Within r2SCAN, tetragonal Fe2SrC2 (I4/mmm) is found to have a computed band-gap energy of 0.00 eV.
Within QSGW, B1 MgTe (1 GPa) is found to have a computed band-gap energy of 1.66 eV. When MgTe (F-43m) at ambient pressure is measured, the band gap is 3.5 eV (quoted in the Experimental column of Table 1).